First-principles data

formula & space group & system & method & remark & computed band gap [eV] & experiment \\
\hline
Mg$_{7}$S$_{2}$Se$_{2}$Te$_{3}$ & R3m, No. 160 & - & DFT-r2SCAN & - & 2.08 & - \\
NbPdSi & Pnma, No. 62 & - & HSEsol+SOC & - & 0.00 & - \\
TiFe$_{2}$Al & P4/mmm, No. 123 & (100) biaxial strain, ε = -2.25% & DFT-PBEsol & - & 0.00 & - \\
1T-PtS$_{2}$ & P$\bar{3}$m1, No. 164 & +1.12% shear, axes [1$\bar{1}$00] and [0001] & rVV10 & - & 0.31 & unstrained PtS2 (P-3m1): band gap = 0.95 eV \\
Sr$_{2}$Zn$_{3}$Al$_{5}$ & P$\bar{4}$m2, No. 115 & - & HSEsol & - & 0.00 & - \\
MnCr$_{2}$SiSe$_{6}$ & R3, No. 146 & +2% biaxial (0001) strain at constant perpendicular cell length & DFT-HSE06 & - & 0.77 & - \\
Pb$_{3}$CdSe$_{4}$ & Amm2, No. 38 & - & B1WC & - & 1.00 & - \\
C$_{6}$H$_{4}$F$_{8}$N$_{2}$O$_{6}$ & P$\bar{1}$, No. 2 & - & HISS & - & 7.33 & - \\
SbP & C2/m & at 0.5 GPa & DFT-r2SCAN & - & 0.00 & - \\
CuPtAl$_{12}$ & R$\bar{3}$, No. 148 & - & TM & - & 0.00 & - \\
Mn5Rh & P4/mmm & - & DFT-PBEsol & - & 0.00 & - \\
GaAl$_{4}$N$_{2}$As$_{3}$ & I$\bar{4}$m2, No. 119 & - & DFT-HSE06 & - & 0.00 & - \\
Cu2Ge2SSe3 & Cmmm & on the lattice of Sn2Ge2SSe3 & vdW-DF-cx & - & 0.00 & - \\
Ag3LiNaKP2 & R3m & constrained to the KNaLiAu3P2 lattice & DFT-HSE06 & - & 1.06 & - \\
CsGaTe$_{2}$ & Ama2, No. 40 & +1.5% shear, axes [100] and [001] & DFT-HSE06 & - & 2.29 & - \\
Ru2Al3 & I4/mmm & -1.5% uniaxial strain along [100] & DFT-HSE06 & - & 0.00 & - \\
WMo2IrO8 & P2/m & - & M11-L & - & 0.00 & - \\
LaIr$_{2}$Zn$_{2}$ & I4/mmm, No. 139 & - & DFT-HSE06 & - & 0.00 & - \\
Ti$_{2}$NiAl$_{3}$ & R$\bar{3}$m, No. 166 & keeping the Hf$_{2}$NiAl$_{3}$ lattice & WC & - & 0.00 & - \\
MgAg2SiTe4 & I-42m & -1.5% uniaxial strain along [110] & DFT-PBEsol & - & 0.52 & - \\
SbSeI & P63mc & - & rev-vdW-DF2 & - & 1.15 & SbSeI (SbSI type, Pnma): band gap = 1.61 eV \\
Sr$_{2}$CuO$_{2}$I & R$\bar{3}$m, No. 166 & (0001) biaxial strain, ε = -1.6% & TASK & - & 3.45 & - \\
CoPdSi$_{4}$ & R$\bar{3}$m, No. 166 & keeping the RuPdSi$_{4}$ lattice & DFT-HSE06 & - & 0.00 & - \\
K$_{3}$TeO$_{3}$F$_{3}$ & R3, No. 146 & (0001) biaxial strain, ε = +1.5% & DFT-HSE06 & - & 4.69 & - \\
ordered Ge$_{0.9}$Sn$_{0.1}$ & I$\bar{4}$, No. 82 & (001) biaxial strain, ε = -0.8% & DFT-r2SCAN & - & 0.17 & Ge0.9Sn0.1 (alloy, Fd-3m): smallest direct gap = 0.53 eV (film, 59 nm, 82 K, photovoltage spectroscopy) \\
ordered Mg$_{0.75}$Hg$_{0.25}$Te$_{0.25}$Se$_{0.75}$ & Ima2, No. 46 & - & RS-DDH & - & 1.98 & - \\
TlGaSSe & P6$_{3}$mc, No. 186 & +3.6% uniaxial deformation along [11$\bar{2}$0], cell otherwise fixed & HSE06+D3 & - & 0.77 & - \\
Al5NAs2Sb2 & R3m & - & N12 & - & 0.00 & - \\
CrMn2Co & Fm-3m & +2.4% biaxial strain in the (110) plane & DFT-PBEsol & doubtful & 0.00 & - \\
Mg$_{2}$P$_{2}$O$_{7}$ & P2$_{1}$/c, No. 14 & - & r²SCAN0 & - & 8.80 & - \\
α2-Ti$_{3}$Al & - & (10$\bar{1}$0) biaxial strain, ε = -2.4% & LDA (VWN) & - & 0.00 & unstrained Ti3Al (P63/mmc): band gap = 0 eV (metallic, no gap) \\
SrBa$_{2}$YTe$_{4}$ & P2/m, No. 10 & keeping the SrCa$_{2}$YTe$_{4}$ lattice & r²SCAN+SOC & - & 0.00 & - \\